1. orthorhombic TaTi2IrO8 (space group Pmmm): PET-OMat-S (machine-learned potential) G_Hill 93.64 GPa, Hill-averaged Young's modulus 247.3 GPa, isotropic Poisson ratio (VRH) 0.320, longitudinal sound velocity v_l (polycrystalline) 6.920 km s⁻¹, transverse wave speed c_T in a polycrystalline solid 3.559 km s⁻¹, Debye characteristic temperature from elastic data 530.8 K
2. tetragonal GeCuPF (space group P4/mmm): DFT (PBEsol) stiffness matrix element C13 51.48 GPa, stiffness matrix element C33 322.4 GPa, stiffness matrix element C44 27.16 GPa, isotropic Poisson ratio (VRH) 0.282, longitudinal sound velocity v_l (polycrystalline) 5.491 km s⁻¹, transverse wave speed c_T in a polycrystalline solid 3.025 km s⁻¹
3. In3As2Sb (space group Cm): DFT-LDA (remark: doubtful: it includes the strain energy of another functional's geometry) formation energy per atom -0.15 eV atom⁻¹
4. cubic K8SeS3 (space group Pm-3m): PET-OMat-S (machine-learned potential) V/N 35.7 Å3/atom
5. rhombohedral Sc2InGaO6 (space group R-3), R-3-type order, 0% pairs of dissimilar atoms: DFT (PBEsol) formation energy per atom -2.69 eV atom⁻¹
6. monoclinic In5P3As2 (space group Cm), under uniaxial strain of -1% in the [001] direction: DFT (PBE) (remark: doubtful: the gap is so narrow that the bands may be crossed or inverted) calculated electronic band gap 0.04 eV [measured: In5P3As2 (alloy, F-43m): band gap = 0.93 eV (film, 4 K, photoluminescence)]
7. CsSnIBr2 (space group P4/mmm), -2% uniaxial strain along [110]: r2SCAN meta-GGA V/N 42.5 Å3/atom
8. tetragonal FeCoNi (space group I4mm): r2SCAN meta-GGA (remark: doubtful: it includes the strain energy of another functional's geometry) formation energy per atom -0.03 eV atom⁻¹